Computed values

At the LDA level, CoAuCuIn [#216] (-3.6% equibiaxial strain in (110)) shows a volume of 13 Å³ per atom. According to PBEsol, Zr2SnC MAX phase [#194] has a volume of 18 Å³ per atom. According to PBEsol, Pb2GaNbO6 [#123] (+1% equibiaxial strain in (100)) has a volume of 13 Å³ per atom. At the PBE level, LiAlH4 [P-43m] (-0.75% biaxial strain in the (110) plane) shows a volume of 11 Å³ per atom. Experimentally, unstrained LiAlH4 (P21/c) has a volume of 11.47 Å³/atom (diffraction). At the CHGNet 0.3.0 (machine-learned potential) level, PbZnO2 [#156] (at 0.5 GPa) shows a volume of 17 Å³ per atom. At the SevenNet-l3i5 (machine-learned potential) level, Ag2CdMg [#123] (remark: doubtful: it relaxed to a cell whose proportions differ from the given one's by over 8%) shows a volume of 19 Å³ per atom. In the lab, Ag2CdMg (Fm-3m) shows a volume of 18.29 Å³/atom (diffraction). At the SevenNet-0 (machine-learned potential) level, Ga2PSb [#156] (-2% equibiaxial strain in (0001)) shows a volume of 24 Å³ per atom. At the PET-OMAD-S+D3(BJ) (machine-learned potential) level, MgZrCSe [P3m1] shows a volume of 21 Å³ per atom. At the GFN1-xTB (tight binding) level, Sn2Si3 [Imm2] shows a volume of 26 Å³ per atom. At the PBEsol level, W3Mo2N5 [Amm2] (+1.6% biaxial strain in the (100) plane) shows a volume of 10 Å³ per atom. According to MACE-MPA-0 (machine-learned potential), HfTa2TiSi4 [#160] has a volume of 17 Å³ per atom. At the PET-OMat-S (machine-learned potential) level, CaEuAl8 [#65] shows a volume of 21 Å³ per atom.